We ran DFT (r2SCAN) on ordered MgGe0.5Sn0.5O3 (space group Cc, monoclinic) ((100) in-plane biaxial strain of +1.5%) and found that its ΔE vs. the undeformed cell is 2.310 meV/atom and its average in-plane stress (σ_xx + σ_yy)/2 (tensile > 0) is 2.215 GPa.
When TiPtSi2 (space group Pmn21, orthorhombic) is calculated with MACE-MPA-0 (machine-learned potential), the lowest optical phonon frequency at Γ (imaginary shown as negative) is 64.82 1/cm.
We ran DFT (LDA) on ordered W0.5Mo0.5Te2 (space group Pmmn, orthorhombic) (+1.5% strain along the [001] axis, no transverse cell relaxation) (remark: doubtful) and found that its m_e* is 0.67 m₀.
When Co3Ni3Sb2 (space group P4mm) (-0.5% uniaxial strain along [100]) is calculated with SevenNet-l3i5 (machine-learned potential), the volume is 12.8 Å³/atom.
We ran DFT (PBEsol) on polar orthorhombic ZrO2 (+2% biaxial strain in (100), no Poisson relaxation) and found that its orientationally averaged effective hole mass (harmonic average) is 1.837 m₀, its ΔE vs. the undeformed cell is 13.20 meV/atom and its average in-plane stress (σ_xx + σ_yy)/2 (tensile > 0) is 9.689 GPa.
When ordered ZnS0.5Se0.25Te0.25 (space group Pmm2, orthorhombic) (-3% biaxial strain in (010), no Poisson relaxation) is calculated with DFT (PBEsol), the ΔE vs. the undeformed cell is 21.48 meV/atom and the average in-plane stress (σ_xx + σ_yy)/2 (tensile > 0) is -5.282 GPa.
We ran LAK on CaZrPd6B (space group P4mm, tetragonal) (remark: doubtful) and found that its N(E) within ~0.2 eV of E_F is 0.268 states/eV per atom.
When β-CuCl ((0001) in-plane biaxial strain of -1%) is calculated with DFT (PBE), the unit-cell parameter a is 3.792 angstrom, the unit-cell parameter c is 6.408 angstrom, the ρ is 4.120 g/cm³, the mean nearest-neighbour distance is 2.325 angstrom, the shortest Cu nearest-neighbour distance is 2.325 angstrom and the largest Cu–ligand distance in the first coordination shell is 2.359 angstrom. When unstrained CuCl (wurtzite, P63mc) is measured, a = 3.91, c = 6.42 Å (298 K). When unstrained CuCl (zincblende, F-43m) is measured, the density is 4.136 g/cm³.
We ran DFT (r2SCAN) on marcasite-type RuSb2 (space group Pnnm) (remark: doubtful: the gap is so narrow that the bands may be crossed or inverted) and found that its computed E_g^dir is 0.608 eV. When it is measured, the smallest direct gap is 0.79 eV (orthorhombic marcasite-type, single crystal, along c, infrared reflectivity).
When ordered Ga0.25Al0.75As (space group Amm2, orthorhombic) is calculated with PET-MAD-S 1.6 (machine-learned potential), the E_f is -0.57 eV/atom.
When TiRu (space group Pm-3m) (at 3 GPa) is calculated with SevenNet-0 (machine-learned potential), the volume is 14.5 Å³/atom. When TiRu (Pm-3m) at ambient pressure is measured, the volume is 14.42 Å³/atom (diffraction).
We ran DFT (r2SCAN) on V2MnCoSb2 (space group R3m, rhombohedral) and found that its volume is 16.1 Å³/atom.
When Zr3Co3GeSi2 (space group P-6) is calculated with DFT (LDA), the E_f is -0.86 eV/atom.
When Nb3Sn (space group Pm-3m) (at 3 GPa) is calculated with DFT (r2SCAN), the N(E) within ~0.2 eV of E_F is 0.932 states/eV per atom and the mean magnitude of the group velocity on the Fermi surface is 3.101 10⁵ m/s.
When VMoSTe3 (space group P3m1) (on the lattice of WMoSTe3) is calculated with DFT (r2SCAN), the net magnetic moment μ is 0.17 Bohr magnetons per atom.
We ran rev-vdW-DF2 on Ta3WC4 (space group R-3m) (+2% uniaxial strain along [0001]) and found that its N(E) within ~0.2 eV of E_F is 0.345 states/eV per atom.
When ordered Ga0.5Al0.5N (space group P3m1, trigonal) is calculated with DFT (PBEsol), the orientationally averaged effective hole mass (harmonic average) is 0.695 m₀.
We ran RPBE on Ca3CTe (space group Pm-3m, cubic) ([001] axis strained uniaxially by -0.75%) and found that its ΔE vs. the undeformed cell is 0.429 meV/atom and its longitudinal stress in uniaxial tension (+) or compression (−) is -0.701 GPa.
We ran PBE+D3(BJ) on VS2 (space group P-3m1, trigonal) ((0001) in-plane biaxial strain of +3.6%) (remark: without LO-TO splitting) and found that its highest-frequency Γ mode without LO–TO splitting is 404 1/cm. In the lab, unstrained VS2 (P-3m1) shows a highest zone-centre phonon of 390 cm⁻¹ (powder, 5 K, far-infrared absorption in a CsI pellet).
When AgAl (space group Cmmm) (at 10 GPa) is calculated with DFT (PBE), the volume is 15.8 Å³/atom. In experiments on AgAl (R-3m) at ambient pressure, the volume is 17.18 Å³/atom (diffraction).
We ran MACE-MPA-0 (machine-learned potential) on ScAlO3 (space group Imma, orthorhombic) (remark: without LO-TO splitting) and found that its highest-frequency Γ mode without LO–TO splitting is 728 1/cm.
We ran PET-OMAD-S+D3(BJ) (machine-learned potential) on CdPTe3 (space group C2/m, monoclinic) (-2.25% strain along the [100] axis, no transverse cell relaxation) and found that its ΔE vs. the undeformed cell is 2.947 meV/atom and its longitudinal stress in uniaxial tension (+) or compression (−) is -1.530 GPa.
When PbAl2TiO6 (space group I-42m) is calculated with DFT (PBEsol), the volume is 10.1 Å³/atom.
We ran WC on InFeO3 (space group R-3, rhombohedral) and found that its net magnetic moment μ is 0.00 Bohr magnetons per atom.
We ran PBE+D3(BJ) on ZrTiO4 (space group P-3m1) and found that its E_f is -2.99 eV/atom. When ZrTiO4 (alloy, Pbcn) is measured, the formation enthalpy is -2024 kJ/mol, or -3.496 eV/atom (298.15 K, oxide-melt solution calorimetry).
We ran WC on LuNi2Si2 (space group I4/mmm, tetragonal) (constrained to the ScNi2Si2 lattice) and found that its N(E) within ~0.2 eV of E_F is 0.645 states/eV per atom.
When SnSi5 (space group P3m1, trigonal) (external pressure of 3 GPa) is calculated with DFT (PBEsol), the unit-cell parameter a is 3.921 angstrom, the unit-cell parameter c is 9.659 angstrom, the ρ is 3.346 g/cm³, the mean nearest-neighbour distance is 2.360 angstrom and the Sn-site bond length averaged over the 4 nearest neighbours is 2.502 angstrom.
When ordered MgGe0.5Si0.5O3 (space group Cc, monoclinic) ([010] axis strained uniaxially by +1.2%) is calculated with DFT (PBE), the volume is 11.8 Å³/atom.
We ran optB88-vdW on Ruddlesden-Popper Sr2ZrO4 (space group I4/mmm) and found that its lowest optical phonon frequency at Γ (imaginary shown as negative) is 78.60 1/cm.
We ran HSEsol on tetragonal BaTiO3 and found that its computed E_g^dir is 3.646 eV. When it is measured, the smallest direct gap is 3.05 eV (tetragonal, single crystal, 298 K, from k^2 extrapolation, optical absorption edge).
When Pb3C2Ge (space group P3m1, trigonal) is calculated with PET-OMAD-S (machine-learned potential) (remark: without LO-TO splitting), the highest-frequency Γ mode without LO–TO splitting is 541 1/cm.
We ran PET-OMAD-S+D3(BJ) (machine-learned potential) on GaAl3N4 (space group P3m1) (-1.6% uniaxial strain along [0001]) and found that its ΔE vs. the undeformed cell is 2.702 meV/atom and its longitudinal stress in uniaxial tension (+) or compression (−) is -5.032 GPa.